{"compound": "Al₅Ni₃", "space_group": "C2/m", "system": "+3% isotropic strain within the (001) plane", "method": "r²SCAN", "strain perpendicular to the (001) plane [%]": -2.127}
{"compound": "CoFeCl₃I", "space_group": "P1", "method": "optB88-vdW", "net magnetic moment μ [μ_B/atom]": 1.2}
{"compound": "PdPt₅Mo₄", "space_group": "P4/mmm", "method": "PBEsol", "ΔEf [eV/atom]": -0.3}
{"compound": "ZnHgSeTe", "space_group": "P4̄m2", "method": "PET-OMat-S (machine-learned potential)", "Voigt–Reuss–Hill shear modulus [GPa]": 17.74, "E_Hill [GPa]": 46.69, "elastic constant C11 [GPa]": 70.85, "elastic constant C12 [GPa]": 21.07, "elastic constant C13 [GPa]": 35.27, "elastic constant C33 [GPa]": 55.62}
{"compound": "Au9In4", "space_group": "P-43m", "system": "-1.5% biaxial strain in the (001) plane", "observed": "unstrained Au9In4 (P-43m): volume 18.34 Å³/atom (diffraction)", "method": "BEEF-vdW", "mean atomic volume [A^3/atom]": 20}
{"compound": "Na2MnF4", "space_group": "Fmmm", "method": "HSE06", "calculated energy band gap [eV]": 3.8}
{"compound": "Pt₉Fe₇", "space_group": "I4/mmm", "method": "EAM (force field)", "remark": "not the ground state; doubtful: it relaxed to a cell whose proportions differ from the given one's by over 8%", "Voigt–Reuss–Hill shear modulus [GPa]": 62.26, "E_Hill [GPa]": 171.2, "elastic constant C11 [GPa]": 280.5, "elastic constant C12 [GPa]": 204.4, "elastic constant C13 [GPa]": 205.1, "elastic constant C33 [GPa]": 264.0}
{"compound": "V₂Mo₂S₃Te₅", "space_group": "P3m1", "method": "rVV10", "ΔEf [eV/atom]": -0.5}